DFT (PBE) predicts that a sheet of WMoTe4 in Pmmn (1 layer) has an ionisation energy of 4.1 eV.
DFT (PBE) predicts that a (11-20)-oriented Ge5Si surface in P3m1 (H-terminated 4.0 Å slab) has an ionisation energy of 5.0 eV.
DFT (PBEsol) predicts that a (11-20) film of BeSiP2 (about 11 Å thick (on the ordered crystal's own axes), with Sb for the outermost P) has an ionisation energy of 5.0 eV.
PBEsol+D3(BJ) gives a (101)-oriented Bi2O2Te surface in I4/mmm (3.8 Å slab) an ionisation energy of 4.5 eV.
PBEsol+D3 predicts that a two-dimensional structure of In3SSe2 in Cm (1L) has an ionisation energy of 6.2 eV.
LDA+SOC gives a two-dimensional structure of BrGeI in P3m1 (3-layer) (remark: doubtful) an ionisation energy of 5.3 eV.
PBE+D3(BJ) gives a sheet of W2S3Se in Pm (2 layers) (remark: doubtful) an ionisation energy of 5.2 eV.
DFT (PBEsol) predicts that a (11-20)-oriented alpha-GeTe surface in R3m (10.4 Å slab) has an ionisation energy of 4.7 eV.
RPBE gives a (110)-oriented zincblende AsIn surface (13.1 Å slab) an ionisation energy of 4.8 eV. As measured, it has an ionisation energy of 5.31 eV (single crystal, (110) face, 2.5e+15 carriers per cm³, 300 K, photoelectric emission).
RPBE gives a (110)-oriented zircon-type O4PSc surface in I41/amd (4.7 Å slab) an ionisation energy of 7.6 eV.
DFT (PBEsol) predicts that a (110)-oriented 3C-GaP surface (3.8 Å slab) has an ionisation energy of 5.6 eV. Measurements on the (110) surface of GaP (F-43m) find an ionisation energy of 5.95 eV ((110) face).
DFT (PBE) gives a (010)-oriented GeO4Si surface in Cmmm (12.3 Å slab) an ionisation energy of 7.9 eV.
DFT (PBEsol) gives the (001) surface plane of silver rhenium oxide AgReO4 in I41/a (8.7 Å slab) an ionisation energy of 7.1 eV.
WC predicts that the (001) surface plane of copper titanium sulfide Cu4TiS4 in I-42m (5.2 Å slab) has an ionisation energy of 5.1 eV.
RPBE predicts that a (11-20)-oriented Pb2SSe surface in R-3m (8.6 Å slab) has an ionisation energy of 4.7 eV.
LAK gives the (11-20) surface plane of calcium magnesium telluride CaMgTe2 in P3m1 (11.8 Å slab) an ionisation energy of 5.5 eV.
WC gives the (001) surface of diamond cubic Si in Fd-3m (5.5 Å film, hydrogen-capped) an ionisation energy of 5.4 eV.
DFT (PBEsol) gives a (010)-oriented Ge3Si2Sn surface in Imm2 (H-terminated 6.1 Å slab) an ionisation energy of 4.3 eV.
DFT (PBEsol) predicts that the (11-20) surface plane of indium gallium arsenide In2Ga3As5 in R3m (6.2 Å slab) has an ionisation energy of 5.0 eV.
PW91 predicts that a (100) film of ZrTiO4 (about 10 Å thick) has an ionisation energy of 6.4 eV.
DFT-LDA gives a (10-10)-oriented NiAs-type MgTe surface (14.7 Å slab) an ionisation energy of 5.8 eV.
PBE0@PBE gives a two-dimensional structure of 2H-SSeW in P63mc (1L) (remark: doubtful) an ionisation energy of 5.6 eV.
DFT (PBE) predicts that a film with its surfaces parallel to the (11-20) planes of indium gallium nitride InGaN2 (around 8 Å in thickness, indices relative to the ordered structure's axes) has an ionisation energy of 5.4 eV.
rVV10 predicts that a two-dimensional structure of 3R-MoSe2 (1L) has an ionisation energy of 5.4 eV.
r²SCAN+D3(BJ) gives a two-dimensional structure of copper iodide CuI in P3m1 (3-layer) an ionisation energy of 4.9 eV. Experimentally, CuI (F-43m) has an ionisation energy of 6 eV (photoemission threshold).
DFT (PBE) gives a (010)-oriented orthorhombic MgN2Si surface (6.5 Å slab) an ionisation energy of 5.4 eV.
r²SCAN+rVV10 predicts that a two-dimensional structure of thallium oxide Tl2O in R-3m (4-layer) has an ionisation energy of 4.9 eV.
r²SCAN+rVV10 gives a sheet of SnSb2Te4 in R-3m (1 layer) an ionisation energy of 5.0 eV.
r2SCAN meta-GGA predicts that a (110)-oriented zincblende InSb surface in F-43m (18.2 Å slab) has an ionisation energy of 4.7 eV. As measured, it has an ionisation energy of 4.84 eV (single crystal, (110) face, 1x1 surface).
PBE+D3 predicts that the (100) surface of KAgSb2S4 in C2 (17.1 Å film) has an ionisation energy of 5.0 eV.
DFT-LDA gives a film with its surfaces parallel to the (0001) planes of N4Si3 (approximately 7 Å thick, with Sb on the outermost N sites) an ionisation energy of 5.2 eV.
PBE+D3 gives a (11-20)-oriented wurtzite GaSb surface in P63mc (8.5 Å slab) an ionisation energy of 4.7 eV. When GaSb (F-43m) is measured, the ionisation energy is 4.76 eV.